DFT results

Task: estimate the PET-OMat-S (machine-learned potential) result for WNbSi$_{4}$ (space group Amm2).
Answer: volume per atom 14 Å3/atom

Task: estimate the DFT-LDA result for PdNa$_{2}$C$_{2}$ (space group P-3m1) (remark: doubtful).
Answer: low-frequency dielectric constant 12

Q: What does HSE06 hybrid DFT give for NaHS (space group P21/m) (+5.4% shear strain between [001] and [010])?
A: The computed band-gap energy is 4.4 eV.

Q: What does r2SCAN meta-GGA give for AlCuRuNb (space group Pmmm)?
A: The longest Al–X distance (X = first-shell neighbor) is 2.691 angstrom.

Task: estimate the DFT (PBEsol) result for delta-TaN (space group Fm-3m).
Answer: average DOS within approximately ±0.2 eV of the Fermi level 0.411 states/eV per atom

Task: estimate the DFT (PBEsol) result for ordered W$_{0.5}$Mo$_{0.5}$N (space group Pmc2$_{1}$) (under biaxial strain of +3% in the (100) plane).
Answer: computed band-gap energy 0.0 eV

Task: estimate the non-SCC DFTB (tight binding) result for orthorhombic tridymite (SiO$_{2}$) (space group C222$_{1}$).
Answer: volume per atom 14 Å3/atom
In the lab, it shows a volume of 15.08 Å³/atom (diffraction).

Task: estimate the RPBE result for Al$_{2}$CuSiO$_{6}$ (space group P-6m2) (pressure: 3 GPa).
Answer: computed band-gap energy 0.0 eV

Q: What does DFT-LDA give for SnZrPb$_{2}$O$_{6}$ (space group P4mm)?
A: The formation enthalpy is -2.3 eV/atom.

Task: estimate the DFT (PBE) result for L10 PtMn.
Answer: average DOS within approximately ±0.4 eV of the Fermi level 0.527 states/eV per atom and largest local spin magnetic moment μ$_{spin}$ 3.448 μB
As measured, it has an ordered moment of 4.3 μB (powder, for Mn, 295 K, neutron diffraction).

Task: estimate the PET-OMAD-S (machine-learned potential) result for Hf2ZrTi2N5 (space group Imm2) (+3% biaxial strain in the (001) plane).
Answer: volume per atom 11 Å3/atom

Q: What does PET-OMAD-S (machine-learned potential) give for GaB4N3P2 (space group R3m)?
A: The bulk elastic modulus is 206 GPa.

Q: What does MACE-MPA-0 (machine-learned potential) give for InScLa$_{2}$O$_{6}$ (space group P2$_{1}$/c) (under biaxial strain of +1.2% in the (001) plane)?
A: The volume per atom is 14 Å3/atom.

Q: What does PW91 give for Ru (space group Fm-3m)?
A: The average DOS within approximately ±0.2 eV of the Fermi level is 1.124 states/eV per atom and the mean Fermi speed is 6.650 10⁵ m/s.

Task: estimate the DFT (PBEsol) result for rhombohedral LaAlO3 (space group R-3c).
Answer: wavenumber of the lowest-lying optical phonon at the Brillouin zone centre (negative if imaginary) 27.51 cm⁻¹, mean electronic dielectric constant ε$_{∞}$ 4.755, n$_{avg}$ (long-wavelength limit, mean over directions) 2.181 and Δn (n$_{e}$ − n$_{o}$) -0.018
In the lab, it shows an electronic permittivity of 4.51 (perovskite, single crystal, FTIR reflectivity with factorized TO-LO fit) and a refractive index of 2 (at 1240 nm, spectroscopic ellipsometry).

Task: estimate the DFT (PBE) result for Mn$_{2}$Ca$_{2}$N (space group P4/mmm).
Answer: average DOS within approximately ±0.4 eV of the Fermi level 0.799 states/eV per atom